{"formula": "Ba2AgSi3", "sg": "Fddd", "xc": "r2SCAN meta-GGA", "elastic shear modulus [GPa]": 39, "E [GPa]": 95}
{"formula": "double perovskite Sr2NiIrO6", "sg": "P21/c", "xc": "r2SCAN+U", "density [g/cc]": 7.12, "ΔE vs. competing phases [meV/atom]": -39}
{"formula": "KHf4N5", "sg": "R-3m", "xc": "DFT (PBEsol)", "magnetization M [μB/atom]": 0.0}
{"formula": "paramelaconite (Cu4O3)", "xc": "r2SCAN meta-GGA", "maximum local moment m_max [μB]": 0.57, "net magnetization [T]": 0.00, "energy advantage of parallel spin alignment over the best alternative arrangement [meV per magnetic atom]": -30, "lab value": "ordered moment = 0.46 μB (single crystal, for Cu, single-crystal neutron diffraction)"}
{"formula": "ZnBeSc(PO4)F4", "sg": "I-4m2", "xc": "r2SCAN meta-GGA", "magnetization M [μB/atom]": 0.0}
{"formula": "CaHf3O7", "sg": "R-3m", "xc": "r2SCAN meta-GGA", "enthalpy of formation [eV atom⁻¹]": -3.6}
{"formula": "CuAu", "sg": "Pmma", "case": "(001) surface", "xc": "r2SCAN meta-GGA", "electron work function [eV]": 5.0}
{"formula": "MgGeO3", "sg": "P-31c", "xc": "r2SCAN meta-GGA", "density [g/cc]": 4.90, "ΔE vs. competing phases [meV/atom]": 54, "E_coh [eV atom⁻¹]": 5.12, "lab value": "MgGeO3 (ilmenite, R-3): density = 4.97 g/cm³"}
{"formula": "Sc3AlTe4Se2", "sg": "I41/amd", "case": "copper interstitial", "xc": "r2SCAN+rVV10", "remark": "in a cell of 40 atoms, may include the filling of a band", "single-atom copper binding energy in the host [eV]": -0.08}
{"formula": "KLiY2Ge2S6", "sg": "P21/m", "xc": "r2SCAN+rVV10", "density [g/cc]": 3.20, "E_coh [eV atom⁻¹]": 4.63}
{"formula": "Bi2Cd3OF10", "sg": "C2", "xc": "HSE06 hybrid DFT", "computed smallest direct gap [eV]": 4.13}
{"formula": "Ba31O30(OH)Br", "sg": "I4mm", "xc": "r2SCAN meta-GGA", "volume [Å³/atom]": 22}
{"formula": "KWO3F", "sg": "P-6", "xc": "r2SCAN meta-GGA", "magnetization M [μB/atom]": 0.0}
{"formula": "GeMo31O47N", "sg": "P1", "xc": "r2SCAN+U", "density [g/cc]": 6.62, "ΔE vs. competing phases [meV/atom]": 21}
{"formula": "Sc3InO6", "sg": "Pcca", "case": "(011) surface", "xc": "r2SCAN meta-GGA", "surface formation energy [J m-2]": 1.4}
{"formula": "Mg2CdBe2Te5", "sg": "P21", "xc": "an optimally tuned hybrid (PBE-based)", "tuned amount of Fock exchange in the short range [%]": 39.8, "spread of the WF selected for tuning [Å²]": 2.85}
{"formula": "Tl2TiNb12O33", "sg": "Cmmm", "xc": "r2SCAN meta-GGA", "volume [Å³/atom]": 15}
{"formula": "Ag3S", "sg": "P-31m", "xc": "r2SCAN+rVV10", "enthalpy of formation [eV atom⁻¹]": 0.0}
{"formula": "TiNi2Cu", "sg": "I4/mmm", "case": "(110) surface, no spin", "xc": "r2SCAN meta-GGA", "surface formation energy [J m-2]": 2.5}
{"formula": "Al7Ta16NbO48", "sg": "Cmmm", "xc": "r2SCAN meta-GGA", "bulk modulus K [GPa]": 257}
{"formula": "silicon dioxide", "sg": "I-42d", "xc": "derived from HSE06, and from the study of self-trapping (r2SCAN+rVV10, with the carrier's self-interaction removed)", "computed Eg − STH level depth [eV]": 5.57}
{"formula": "Mg5Ta4O15", "sg": "P1", "xc": "r2SCAN meta-GGA", "bulk modulus K [GPa]": 171}
{"formula": "ordered Mg0.25Zn0.75O", "sg": "I-42m", "xc": "HSE06 hybrid DFT", "computed bandgap energy [eV]": 3.1, "lab value": "Mg0.25Zn0.75O (alloy, wurtzite, P63mc): band gap = 3.8 eV (film, 300 K, optical absorption)"}
{"formula": "Pb3Zr2TiO12", "sg": "P2/c", "xc": "r2SCAN+rVV10", "density [g/cc]": 7.76, "ΔE vs. competing phases [meV/atom]": 30, "E_coh [eV atom⁻¹]": 5.67}